DFT (PBE) predicts that Fe₄MnNi₂ [R3̄m] has a density of 8.081 g/cm3, an average nearest-neighbor distance of 2.445 Å, a unit cell dimension a of 4.041 Å, a length of lattice vector c of 17.25 Å and a Mn-site bond length averaged over the 8 nearest neighbours of 2.477 Å. DFT (PBEsol) gives L10 PtZn a density of 15.49 g/cm3, an average nearest-neighbor distance of 2.651 Å, a unit cell dimension a of 2.843 Å, a length of lattice vector c of 3.456 Å and a Pt-site bond length averaged over the 12 nearest neighbours of 2.715 Å. In the lab, it shows a = 2.864, c = 3.51 Å (diffraction). DFT (PBEsol) predicts that AlGa₂In₃P₆ [P3m1] has a density of 4.244 g/cm3, an average nearest-neighbor distance of 2.425 Å, a unit cell dimension a of 3.989 Å, a length of lattice vector c of 19.78 Å and a P-site bond length averaged over the 4 nearest neighbours of 2.454 Å. DFT (PBEsol) gives D022 InPd₃ (started as I4/mmm (form 2)) a density of 11.52 g/cm3, an average nearest-neighbor distance of 2.772 Å, a unit cell dimension a of 4.090 Å, a length of lattice vector c of 7.484 Å and a shortest interatomic distance involving Pd of 2.772 Å. Measurements on InPd3 (I4/mmm) find a = 4.1, c = 7.476 Å. DFT (r2SCAN) predicts that TiTaNbN3 [C2/c] has a density of 9.727 g/cm3, an average nearest-neighbor distance of 2.129 Å, a unit cell dimension a of 5.356 Å, a b-axis lattice constant of 9.209 Å, a length of lattice vector c of 5.322 Å and a ∠(a, c) of the conventional cell of 108.9 deg. DFT (PBE) gives BN [F4̄3m] (-1% biaxial strain in the (001) plane) a density of 3.518 g/cm3, an average nearest-neighbor distance of 1.561 Å, a shortest N–neighbor distance in the first coordination shell of 1.561 Å, a largest N–ligand distance in the first coordination shell of 1.561 Å and a relative change in the (001) interplanar spacing of 0.428 %. When unstrained BN (zincblende, F-43m) is measured, the density is 3.49 g/cm³ (ceramic, sintered compact). DFT (PBEsol) gives CNSn₂Zr₄ [P3̄m1] a density of 7.583 g/cm3, an average nearest-neighbor distance of 2.471 Å, a unit cell dimension a of 3.304 Å, a length of lattice vector c of 14.55 Å and a Zr-site bond length averaged over the 3 nearest neighbours of 2.277 Å. DFT (PBE) gives La2Ga2P2SbAs [Pmm2] a density of 4.528 g/cm3, an average nearest-neighbor distance of 2.596 Å, a unit cell dimension a of 4.107 Å, a b-axis lattice constant of 4.429 Å, a length of lattice vector c of 13.63 Å and a La-site bond length averaged over the 4 nearest neighbours of 2.942 Å. DFT (PBEsol) predicts that MnP-type CrP has a density of 5.874 g/cm3, an average nearest-neighbor distance of 2.284 Å, a unit cell dimension a of 5.280 Å, a b-axis lattice constant of 3.017 Å, a length of lattice vector c of 5.889 Å and a Cr-site bond length averaged over the 6 nearest neighbours of 2.334 Å. In the lab, it shows a density of 5.49 g/cm³ (X-ray) and a = 5.366, b = 3.13, c = 5.94 Å (diffraction, on the paper's own axes). rev-vdW-DF2 gives α-GeSe a density of 5.337 g/cm3, an average nearest-neighbor distance of 2.584 Å, a unit cell dimension a of 11.07 Å, a b-axis lattice constant of 3.897 Å, a length of lattice vector c of 4.372 Å and a shortest interatomic distance involving Ge of 2.584 Å. Experiment gives it a density of 5.52 g/cm³ (orthorhombic) and a = 10.833, b = 3.836, c = 4.395 Å (orthorhombic alpha-GeSe, single crystal, 250.7 K, Pnma setting, single-crystal XRD, on the paper's own axes). DFT (PBEsol) predicts that Ta [Im-3m] has a density of 16.99 g/cm3, an average nearest-neighbor distance of 2.843 Å, a unit cell dimension a of 3.283 Å and a Ta-site bond length averaged over the 8 nearest neighbours of 2.843 Å. Measurements on Ta (Im-3m) find a density of 16.6 g/cm³ (bulk) and a = 3.3 Å (cubic). DFT (PBE) gives NbP [P6₃mc] a density of 5.231 g/cm3, an average nearest-neighbor distance of 2.417 Å, a unit cell dimension a of 3.442 Å, a length of lattice vector c of 7.664 Å and a P-site bond length averaged over the 4 nearest neighbours of 2.434 Å. Measurements on NbP (β, I41md) find a density of 6.48 g/cm³. DFT (PBE) gives C₂Hf [P6/mmm] a density of 11.62 g/cm3, an average nearest-neighbor distance of 2.061 Å, a unit cell dimension a of 3.226 Å, a length of lattice vector c of 3.212 Å and a C-site bond length averaged over the 3 nearest neighbours of 1.862 Å. PBE+D3(BJ) predicts that NbS₂Se₂W [P3m1] has a density of 7.171 g/cm3, an average nearest-neighbor distance of 2.478 Å, a unit cell dimension a of 3.287 Å, a length of lattice vector c of 12.35 Å and a Nb-site bond length averaged over the 6 nearest neighbours of 2.514 Å. DFT-LDA gives alpha-O₃W [P4/nmm] a density of 7.034 g/cm3, an average nearest-neighbor distance of 1.834 Å, a unit cell dimension a of 5.317 Å, a length of lattice vector c of 3.872 Å and a shortest interatomic distance involving W of 1.775 Å. When O3W (P4/nmm) is measured, a = 5.303, c = 3.935 Å (diffraction). When O3W (P21/c) is measured, the density is 7.16 g/cm³ (specific gravity). DFT (PBEsol) gives Gd₂O₂Y [I4/mmm] a density of 5.882 g/cm3, an average nearest-neighbor distance of 2.565 Å, a unit cell dimension a of 3.869 Å, a length of lattice vector c of 16.42 Å and an Y-site bond length averaged over the 20 nearest neighbours of 4.207 Å.